First-principles data

At the derived from r2SCAN and from AFQMC on cohesion (with the RPA's size correction) level, GaAg2BS4 [I-4, No. 82] shows a volumetric cohesive energy from auxiliary-field quantum Monte Carlo of 0.2054 eV/Å³.

According to diffusion Monte Carlo on cohesion (with LDA's fixed nodes), SrSHI [P21/m, No. 11] has a DMC atomization energy per atom of 3.47 eV/atom.

According to PBEsol+DMFT at 600 K with a fixed double counting, B20 manganese monogermanide has a share of the density of states projected onto magnetic ions at the poorer gap edge in dynamical mean-field theory (0 if there is no gap or a wide band sets it) of 0.00 % and a site-averaged persistent magnetic moment μ_Mn in DMFT of 2.17 μB.

According to r²SCAN, ZnFe14Ge [Cmmm, No. 65] has a B0 of 163 GPa.

At the r²SCAN level, the (112) surface of MnCo4Ge6 [I-42m] shows a surface formation energy of 1.3 J m-2.

According to PBEsol+DMFT at 600 K with a fixed double counting, B2 FeCo [Pm-3m] (double counting: fixed, bands: pbesol, kelvin: 600) has a share of the density of states projected onto magnetic ions at the poorer gap edge in dynamical mean-field theory (0 if there is no gap or a wide band sets it) of 0.00 % and a site-averaged persistent magnetic moment μ_Fe in DMFT of 2.40 μB.

As measured, CoCr2O4 (Fd-3m) has a band gap of 2.5 eV (single crystal, 10 K, optical conductivity onset from reflectivity). According to r2SCANh, spinel cobalt chromite [Fd-3m, No. 227] has an Eg (r2SCANh) of 3.16 eV and a r²SCANh direct–fundamental gap difference of 0.02 eV.

At the HSE level, CdZr(PO4)2 [C2/m] shows a computed band gap Eg of 5.5 eV.

At the r²SCAN level, ZrHf2C2 [R-3m, No. 166] shows a ΔEf of -0.9 eV/atom.

At the G₀W₀@r2SCAN (with r2SCAN's spin-orbit coupling added) level, SnAlAgTe4 [I-4, No. 82] shows a computed min. direct gap (G0W0, incl. SOC) of 1.51 eV and a smallest vertical gap minus band gap by single-shot GW including spin-orbit effects of 0.21 eV.

In experiments on Se (P3121), the cohesive energy is 237 kJ/mol (0 K). According to diffusion Monte Carlo on cohesion (with LDA's fixed nodes), t-selenium has a DMC atomization energy per atom of 2.415 eV/atom.

At the r2SCAN+rVV10 level, the (0 1 1) surface of Au2BrCl3 [P-1, No. 2] shows a surface formation energy of 0.1 J m-2.